Computed values

Q: What does r2SCAN+D4 give for Be$_{4}$Te$_{3}$O in P$\bar{4}$3m, no. 215?
A: The volume per atom is 17.5 Å³ per atom.

Q: What does DFT-r2SCAN give for ZnHgTi$_{2}$O$_{6}$ (zinc mercury titanium oxide) in R3, no. 146?
A: The volume per atom is 11.2 Å³ per atom.

Q: What does r2SCAN+rVV10 give for perovskite strontium ferrate(IV)?
A: The volume per atom is 11.1 Å³ per atom.

Task: estimate the PET-MAD-S 1.6 (machine-learned potential) result for SrCa$_{3}$S$_{4}$ (strontium calcium sulfide) in Cmmm, no. 65.
Answer: volume per atom 24.3 Å³ per atom

Q: What does MS-PBEl give for Zr$_{2}$RuRh intermetallic in Fm$\bar{3}$m, no. 225?
A: The volume per atom is 17.5 Å³ per atom.

Task: estimate the BEEF-vdW result for Ca$_{3}$In$_{2}$Ga intermetallic in Cmmm, no. 65.
Answer: volume per atom 28.3 Å³ per atom

Q: What does r2SCAN+rVV10 give for V$_{4}$GeSn$_{3}$ in Amm2, no. 38?
A: The volume per atom is 19.2 Å³ per atom.

Task: estimate the DFT-HSE06 result for rock-salt HfN in Fm-3m (-0.8% uniaxial strain along [111]).
Answer: volume per atom 11.5 Å³ per atom
When unstrained HfN (Fm-3m) is measured, the volume is 11.53 Å³/atom (diffraction).

Q: What does DFT (LDA) give for Mo in Im-3m (+0.8% biaxial strain in the (110) plane)?
A: The volume per atom is 15.2 Å³ per atom.
Experiment gives unstrained Mo (Im-3m) a volume of 15.58 Å³/atom (diffraction).

Task: estimate the SCAN+rVV10 result for Pb2TiNbO6 in P4/mmm (-1% biaxial strain in the (001) plane).
Answer: volume per atom 12.5 Å³ per atom

Q: What does PET-MAD-S 1.6 (machine-learned potential) give for Y$_{5}$N (yttrium nitride) in C2/m, no. 12?
A: The volume per atom is 27.2 Å³ per atom.

Task: estimate the DFT-r2SCAN result for TaNbMoMn in Imm2.
Answer: volume per atom 15.5 Å³ per atom

Task: estimate the LC-ωPBE result for In$_{2}$Ga$_{3}$As$_{2}$Sb$_{3}$ in R3m, no. 160.
Answer: volume per atom 27.0 Å³ per atom

Task: estimate the DFT-HSE06 result for Mo2GeSn in R-3m.
Answer: volume per atom 21.7 Å³ per atom

Task: estimate the r2SCAN+rVV10 result for WMoS$_{3}$Se in R3m, no. 160.
Answer: volume per atom 18.7 Å³ per atom

Q: What does DFT-r2SCAN give for Ti$_{6}$Zn$_{2}$C (titanium zinc carbide) in P4/mmm, no. 123?
A: The volume per atom is 15.1 Å³ per atom.